r2SCAN+D3(BJ) predicts that BNH2 (P43212) has a volume of 9.1 Å³ per atom. As measured, it has a volume of 10.14 Å³/atom (diffraction).